Calculated properties

formula & symmetry & system & theory & theoretical bandgap [eV] & experiment \\
\hline
scandium tantalate (ScTaO₄) & P-4m2 & - & GW (G0W0 from PBE) & 3.8 & - \\
AuTe2I & Pmma & -1.2% biaxial strain in the (001) plane & PBEsol & 0.0 & - \\
Zn₂SSe & R3m & - & r2SCAN & 1.9 & - \\
BaPbSr2Hf4O12 & I4/mmm & +0.5% biaxial strain in the (001) plane & PBE0@PBE & 5.8 & - \\
AlGa₂P₃ & C222₁ & - & PBE & 1.7 & - \\
AlBAs2 & - & sheet & RPBE+D3 & 1.3 & - \\
wurtzite aluminum phosphide & - & - & PBE & 2.0 & AlP (cubic, F-43m): band gap 2.42 eV \\
Ti₂PbSrO₆ & I-42m & - & WC & 1.9 & Pb0.5Sr0.5TiO3 (alloy): optical gap 3.55 eV (film) \\
β-germanium tetrabromide & - & +1.5% biaxial strain in the (001) plane & rev-vdW-DF2 & 2.6 & - \\
MoWS₂Se₂ & P3m1 & - & GFN1-xTB (tight binding) & 0.9 & MoWS2Se2 (alloy, P63/mmc): optical gap 1.74 eV (nanostructure, UV-Vis absorbance) \\
Zn₂CdMgS₄ & P3m1 & P3m1 order with 20% unlike pairs & HSE06@PBE & 2.8 & - \\
Na2O & Fm-3m & +2.4% biaxial strain in the (110) plane & GW (G0W0 from LDA) & 3.8 & - \\